Calculated properties

DFT (PBEsol) run on orthorhombic Cu₃Ge, +0.75% (001) biaxial strain finished: softest optical mode frequency at q = 0 (negative if unstable) = 107.0 1/cm
HSE06+D3(BJ) run on 1T-NbTe₂ (P3̄m1), 2 GPa finished: softest optical mode frequency at q = 0 (negative if unstable) = 126.1 1/cm
DFT (r2SCAN) run on LuO₃Sc (P6̄m2) finished: softest optical mode frequency at q = 0 (negative if unstable) = 143.9 1/cm, ε∞ (isotropic average) = 3.571, directionally averaged long-wavelength refractive index = 1.890, birefringence Δn (ne − no) = 0.284
DFT (r2SCAN) run on L21 Cu₂InSc, +2% (001) biaxial strain finished: softest optical mode frequency at q = 0 (negative if unstable) = 107.1 1/cm
DFT (r2SCAN) run on F₆InZn (R3̄) finished: softest optical mode frequency at q = 0 (negative if unstable) = 114.1 1/cm
EAM (force field) run on Ag8CuNi (Cmmm), +3% biaxial strain in the (001) plane finished: softest optical mode frequency at q = 0 (negative if unstable) = 50.70 1/cm
SevenNet-0 (machine-learned potential) run on C₂CdNiO₆ (R3̄), +2% (0001) biaxial strain finished: softest optical mode frequency at q = 0 (negative if unstable) = 117.1 1/cm
SG4 run on Al₂BiLaO₆ (R3) finished: softest optical mode frequency at q = 0 (negative if unstable) = 85.79 1/cm
DFT (PBEsol) run on antiperovskite Sr3PbO (Pm-3m), +1% biaxial strain in the (110) plane finished: softest optical mode frequency at q = 0 (negative if unstable) = 63.84 1/cm
PET-OMat-S (machine-learned potential) run on Al₃AsInSb₃ (Cm), 1 GPa finished: softest optical mode frequency at q = 0 (negative if unstable) = 33.47 1/cm
DFT (r2SCAN) run on AlB4N5 (Imm2), +1% biaxial strain in the (001) plane finished: softest optical mode frequency at q = 0 (negative if unstable) = 310.6 1/cm, lattice thermal conductivity (κxx + κyy + κzz)/3 at room temperature = 164.5 W/(m K), average lattice thermal conductivity of the isotopically pure crystal at room temperature = 187.2 W/(m K)
BLYP run on K2CrO2 (P-3m1) finished: softest optical mode frequency at q = 0 (negative if unstable) = -76.88 1/cm
DFT (r2SCAN) run on As₃Cd₄Cs (P4/mmm) finished: softest optical mode frequency at q = 0 (negative if unstable) = 39.51 1/cm, lattice thermal conductivity (κxx + κyy + κzz)/3 at room temperature = 0.952 W/(m K), basal-plane (⊥ c) lattice thermal conductivity at room temperature = 1.212 W/(m K), lattice thermal conductivity in the c direction at room temperature = 0.432 W/(m K), average lattice thermal conductivity of the isotopically pure crystal at room temperature = 0.954 W/(m K)
DFT (PBEsol) run on F₅KNaORbTi (Imm2) finished: softest optical mode frequency at q = 0 (negative if unstable) = 30.84 1/cm
DFT (r2SCAN) run on Cl₆CsHgIn (P312) finished: softest optical mode frequency at q = 0 (negative if unstable) = 37.43 1/cm, ε∞ (isotropic average) = 2.732, directionally averaged long-wavelength refractive index = 1.653, birefringence Δn (ne − no) = -0.132
hybrid DFT (HSE06) run on Cd2HgZnS4 (R3m), +3% uniaxial strain along [1-100], other dimensions held finished: softest optical mode frequency at q = 0 (negative if unstable) = 30.00 1/cm
DFT (r2SCAN) run on B₂Ba₃O₁₂Ti₃ (P6̄2m), +1.6% (0001) biaxial strain finished: softest optical mode frequency at q = 0 (negative if unstable) = -50.60 1/cm, ε∞ (isotropic average) = 4.540, directionally averaged long-wavelength refractive index = 2.131, birefringence Δn (ne − no) = 0.170
HISS run on AlGeSrZn₂ (I4mm) finished: softest optical mode frequency at q = 0 (negative if unstable) = 82.65 1/cm
DFT (PBEsol) run on BeCo₃Ta₂ (R3̄m) finished: softest optical mode frequency at q = 0 (negative if unstable) = 59.23 1/cm
DFT (PBEsol) run on Si3C (P-3m1), +1% uniaxial strain along [11-20] finished: softest optical mode frequency at q = 0 (negative if unstable) = 90.95 1/cm
hybrid DFT (HSE06) run on GaHfTaZn (I4̄m2) finished: softest optical mode frequency at q = 0 (negative if unstable) = 103.8 1/cm
DFT (r2SCAN) run on Sb₂SnZn (I4̄2d) finished: softest optical mode frequency at q = 0 (negative if unstable) = 49.16 1/cm, lattice thermal conductivity (κxx + κyy + κzz)/3 at room temperature = 12.68 W/(m K), basal-plane (⊥ c) lattice thermal conductivity at room temperature = 12.64 W/(m K), lattice thermal conductivity in the c direction at room temperature = 12.76 W/(m K), average lattice thermal conductivity of the isotopically pure crystal at room temperature = 13.00 W/(m K); vs experimental value: thermal conductivity = 4.1 W/(m K) (polycrystal, 85% dense, 295 K, less the electrons' part, laser flash)
MACE-MPA-0 (machine-learned potential) run on ZrNbCB (P4/mmm) finished: softest optical mode frequency at q = 0 (negative if unstable) = 160.4 1/cm
PET-MAD-S 1.6 (machine-learned potential) run on KO₂Rh (Fd3̄m) finished: softest optical mode frequency at q = 0 (negative if unstable) = 151.6 1/cm, lattice thermal conductivity (κxx + κyy + κzz)/3 at room temperature = 20.44 W/(m K), average lattice thermal conductivity of the isotopically pure crystal at room temperature = 20.75 W/(m K)
DFT (PBEsol) run on fluorite-type Cl₂Sr (Fm3̄m), -1.2% (111) biaxial strain finished: softest optical mode frequency at q = 0 (negative if unstable) = 136.6 1/cm, lattice thermal conductivity (κxx + κyy + κzz)/3 at room temperature = 2.954 W/(m K), basal-plane (⊥ c) lattice thermal conductivity at room temperature = 2.991 W/(m K), lattice thermal conductivity in the c direction at room temperature = 2.879 W/(m K), average lattice thermal conductivity of the isotopically pure crystal at room temperature = 2.976 W/(m K); vs experimental value: unstrained Cl2Sr (Fm-3m): thermal conductivity = 2.3 W/(m K) (300 K)
rev-vdW-DF2 run on Sr2CdBr6 (P-31m), at 1.5 GPa finished: softest optical mode frequency at q = 0 (negative if unstable) = -29.93 1/cm
DFT (PBEsol) run on Ti3NbC4 (R-3m) finished: softest optical mode frequency at q = 0 (negative if unstable) = 138.8 1/cm, e-ph resistivity at room temperature (I ∥ ab) = 20.78 μΩ cm, ρc (phonon-limited, 300 K) = 16.79 μΩ cm, electron-phonon coupling constant λ = 0.421, electron mean free path λ (300 K) = 7.500 nm
DFT (r2SCAN) run on Al₂S₂Se₂Sr (Cccm) finished: softest optical mode frequency at q = 0 (negative if unstable) = 53.08 1/cm, lattice thermal conductivity (κxx + κyy + κzz)/3 at room temperature = 2.403 W/(m K), average lattice thermal conductivity of the isotopically pure crystal at room temperature = 2.431 W/(m K)
DFT (r2SCAN) run on ordered HgS₀.₂Se₀.₈ (R3m) finished: softest optical mode frequency at q = 0 (negative if unstable) = 16.03 1/cm
PET-MAD-S 1.6 (machine-learned potential) run on As₂CaO₆ (C2/m) finished: softest optical mode frequency at q = 0 (negative if unstable) = -169.9 1/cm
DFT (r2SCAN) run on Ag₂BaGeS₄ (I222) finished: softest optical mode frequency at q = 0 (negative if unstable) = 47.44 1/cm, lattice thermal conductivity (κxx + κyy + κzz)/3 at room temperature = 0.625 W/(m K), average lattice thermal conductivity of the isotopically pure crystal at room temperature = 0.628 W/(m K)
DFT (PBEsol) run on Cu₂GeMgSe₄ (I4̄) finished: softest optical mode frequency at q = 0 (negative if unstable) = 56.30 1/cm